{"compound": "CuAuZn2Ge2", "space_group": "R3m", "method": "PBEsol", "ρ [g/cm^3]": 8.742, "average nearest-neighbour interatomic distance [Å]": 2.481, "lattice parameter along the a axis [Å]": 4.136, "cell length c [Å]": 20.64, "mean distance d_avg of the 8 nearest atoms from the Cu site [Å]": 2.488}
{"compound": "Na₂CaCoF₇", "space_group": "No. 46", "method": "PBE+U", "E_form [eV atom⁻¹]": -3.04}
{"compound": "TiAl5", "space_group": "P-3m1", "method": "PET-MAD-S 1.6 (machine-learned potential)", "c44 [GPa]": 14.14, "ν_VRH": 0.378, "longitudinal wave velocity of the polycrystalline aggregate [km/s]": 6.155, "transverse elastic wave velocity in the polycrystal [km/s]": 2.722, "θ_D^el [K]": 361.7}
{"compound": "RhCo3Pt", "space_group": "R3m", "system": "+0.8% biaxial strain in the (0001) plane", "method": "PBEsol", "volume [Å^3/atom]": 12.4}
{"compound": "SnWO₅", "space_group": "No. 6", "system": "(010) biaxial strain, ε = +1.5%", "method": "r2SCAN", "lattice parameter along the a axis [Å]": 3.850, "b lattice parameter [Å]": 3.766, "cell length c [Å]": 6.796, "ρ [g/cm^3]": 6.505, "average nearest-neighbour interatomic distance [Å]": 1.894, "minimum distance from W to its nearest neighbors [Å]": 1.804}
{"compound": "L12 AgPt3", "space_group": "Pm-3m", "method": "LDA", "near-Fermi-level density of states (DOS, window half-width ≈ 0.2 eV) [states/eV per atom]": 0.849}
{"compound": "TiTaNb₂Co₈", "space_group": "No. 160", "system": "(0001) biaxial strain, ε = +3%", "method": "r2SCAN", "volume [Å^3/atom]": 12.7}
{"compound": "InAl₄N₅", "space_group": "No. 166", "system": "(0001) biaxial strain, ε = -2.25%", "method": "AM05", "theoretical bandgap energy [eV]": 2.68, "measured": "Al0.8In0.2N (alloy, P63mc): band gap 4.44 eV (film, in the basal plane, 300 K, spectroscopic ellipsometry)"}
{"compound": "NbWSi", "space_group": "No. 189", "method": "WC", "E_form [eV atom⁻¹]": -0.47}
{"compound": "Ag₃ClBr₂", "space_group": "No. 164", "method": "r2SCAN", "c33 [GPa]": 55.04, "c44 [GPa]": 12.36}
{"compound": "Ti₂WVO₈", "space_group": "No. 65", "method": "WC", "remark": "not the ground state", "theoretical bandgap energy [eV]": 0.00}
{"compound": "Bi₅SbSe₉", "system": "2D sheet", "method": "HSE06@PBE", "E_vac − E_CBM [eV]": 4.90}
{"compound": "Cs₃BiSbBr₉", "space_group": "No. 156", "system": "-1.2% strain applied along the [1-100] axis", "method": "PET-OMAD-S (machine-learned potential)", "volume [Å^3/atom]": 37.2}
{"compound": "CaMnTe₂", "space_group": "No. 12", "system": "-0.75% strain applied along the [010] axis", "method": "SevenNet-l3i5 (machine-learned potential)", "volume [Å^3/atom]": 28.9}
{"compound": "MnFe₃N", "space_group": "No. 123", "system": "applied [001]–[110] shear of +4.5%", "method": "PBEsol", "near-Fermi-level density of states (DOS, window half-width ≈ 0.2 eV) [states/eV per atom]": 1.124, "spin polarization ratio near the Fermi energy [%]": -32.53, "highest spin magnetic moment among all atomic sites [μ_B]": 2.942, "E_strain [meV per atom]": 3.578, "shear stress σ_s [GPa]": 2.410}
{"compound": "BaPbTiSnO₆", "space_group": "No. 131", "system": "-2.4% uniaxial deformation along [001], cell otherwise fixed", "method": "PBE", "average nearest-neighbour interatomic distance [Å]": 2.149, "minimum distance from Ti to its nearest neighbors [Å]": 1.936, "d_max from Ti to its first coordination shell [Å]": 1.987}